Computed values

The (10-10) surface of In2Au2Sn in P-3m1 (11.9 Å film) was studied in MACE-MPA-0 (machine-learned potential), where its E_surf equals 0.62 J/m^2.
Within HSE06 hybrid DFT, an As_{S} center (site 3 of 3) in hexagonal Y3NiAlS7 in No. 173 (1 in 14) (remark: doubtful) is found to have a calculated largest spacing between adjacent energy levels near the Fermi level of 1.289 eV.
Within DFT (PBEsol), a neutral V_{Nb} center in tetragonal HfNbO4 in No. 113 (24-atom cell) (remark: doubtful: a missing or small moment may come from starting with too little spin, or none) is found to have a DOS within ~0.4 eV of EF of 0.385 states/eV per atom.
Within DFT-LDA, CoPd3 in I4/mmm is found to have a DOS within ~0.2 eV of EF of 1.187 states/eV per atom, an avg. Fermi velocity vF of 2.877 10⁵ m/s, a near-EF spin polarization of -57.08 % and a maximum site-projected spin moment of 1.978 μB. In experiments on CoPd3 (phase not stated), the ordered moment is 1.92 μB (for Co, neutron diffraction).
Within r2SCAN meta-GGA, monoclinic Sr3LaPd4As4 in No. 12 (remark: doubtful) is found to have a DOS within ~0.4 eV of EF of 0.442 states/eV per atom and a ΔH_mix relative to LaPdAs (P63/mmc) and SrPdAs (P63/mmc) of -7.038 meV/atom.
Within DFT (PBEsol), a (100) slab of orthorhombic LaCoO3 in No. 62 (10.6 Å film) is found to have a calculated E_gap of 0.00 eV. In experiments on bulk LaCoO3 (rhombohedral distorted perovskite, R-3c), the band gap is 0.6 eV.
A (101) slab of tetragonal Ag3Cu2 in No. 129 (5.6 Å film) was studied in HSE06 hybrid DFT, where its calculated E_gap equals 0.00 eV.
A neutral Bi_{In} center in tetragonal MgIn2Bi in No. 123 (32-atom cell) was studied in r²SCAN+D4+SOC, where its DOS within ~0.4 eV of EF equals 0.409 states/eV per atom.
Within r2SCAN meta-GGA, monoclinic Sc3AlSe4Te2 in No. 5 is found to have an E_f of -1.48 eV atom⁻¹.
A neutral Li vacancy in LiHSe in Cc (72-atom cell) was studied in WC (remark: doubtful: the moment doesn't fit the electron count, so bands are partly filled on this k-mesh), where its net spin magnetisation per cell equals 0.502 μB and its maximum site-projected spin moment equals 0.151 μB.
A (110) slab of tetragonal Mg2ZnN2 in No. 139 (13.3 Å film) was studied in DFT-LDA, where its CBM depth below vacuum equals 3.71 eV.
Within HSE06 hybrid DFT, the (0001) surface of Fe4CoGa2 in R-3m (5.8 Å film) is found to have a calculated E_gap of 0.00 eV.